Computed values

At the DFT-PBEsol level, W substituting for Cr in Cu4CrSe4 (I-42m) (1 in 4) shows a cell length a of 5.497 Å, a lattice constant c of 11.22 Å, an average bond length at the dopant site (4 nearest neighbors) of 2.423 Å and a relative change in volume per atom of 1.097 %.
At the DFT-r2SCAN level, C1 Cs1 N4 O2 (P-1, no. 2) shows a cell volume per atom of 15.2 Å³/atom. Experimentally, it has a volume of 15.01 Å³/atom (153 K, diffraction).
According to DFT-HSE06, the (010) surface of As1 In2 Pd3 (Cmc2₁, no. 36) (10.2 Å thick layer) has a computed energy gap of 0.00 eV.
At the HSE12 level, a sheet of WMoS2Se2 (Pmc21) (2 layers) shows a computed direct gap Eg,dir of 2.167 eV. As measured, WMoS2Se2 (alloy, P63/mmc) has an optical gap of 1.74 eV (nanostructure, UV-Vis absorbance).